We ran PBE on a (110) film of GaLi2PTe (≈10-Å-thick layer with the outermost Li substituted by Na, indices in the ordered crystal's lattice basis) and found that its work function is 2.5 eV. We ran PBE+D3(BJ) on a sheet of orthorhombic S3Sb4Se3 in Pmn21 (1L nanosheet) and found that its cleavage energy is 0.6 J/m². When an orthorhombic TaW2(010) slab in Fmmm (9.2 Å thick film) is calculated with PBE, the mean distance to the nearest neighbour is 2.742 Å, the distance between the film's outermost nuclei is 6.976 Å and the shortest distance between two atoms is 2.706 Å. We ran PBEsol on Ga substituting for Si (site 3 of 5) in Ge3Si5 in P3m1 (1 in 20) and found that its substitution energy is 0.3 eV. When a rhombohedral AlInO3(11-20) slab in R3c (10.4 Å thick film) is calculated with HSE06@PBE, the electron affinity is 4.6 eV. We ran PBEsol+U+D3 on tetragonal CuLaOS in P4/nmm and found that its calculated smallest direct gap is 2.002 eV. In experiments on CuLaOS (P4/nmm), the band gap is 3.1 eV. We ran PBE+D3(BJ) on monoclinic SSe3W2 in C2/m and found that its volume is 19 Å³ per atom. We ran RPBE on an orthorhombic Ni2RuSi6(110) slab in Immm (12.7 Å thick film) and found that its density of states within about 0.2 eV of the Fermi level is 0.292 states/eV per atom. We ran LDA on a C atom occupying a N lattice site (C_N) (site 4 of 8) in monoclinic Al5Ga3N8 in Cm (doped with 6.25% carbon) and found that its lattice constant a is 21.03 Å, its lattice constant b is 3.120 Å, its lattice constant c is 5.396 Å, its mean distance from the doped site to its 4 nearest neighbours is 1.942 Å and its change in volume per atom is 1.038 %. When a Ni atom occupying a Cu lattice site (Ni_Cu) in tetragonal AgCuIn4 in I422 (site fraction 1/4) is calculated with PBEsol, the lattice constant a is 6.711 Å, the lattice constant c is 5.407 Å, the mean distance from the doped site to its 10 nearest neighbours is 2.795 Å and the change in volume per atom is -0.827 %. When a neutral W vacancy (V_W) in 2H-S2W (W-rich limit, 24-atom supercell) is calculated with MACE-MPA-0 (machine-learned potential) (remark: doubtful: it includes the strain energy of another functional's geometry), the defect formation energy is 4.6 eV. We ran rVV10 on an Y atom occupying a Hf lattice site (Y_Hf) in tetragonal HfO4Zr in P-4m2 (doped with 25% yttrium) and found that its net spin moment of the cell is 0.990 μB and its largest spin moment on one atom is 0.074 μB.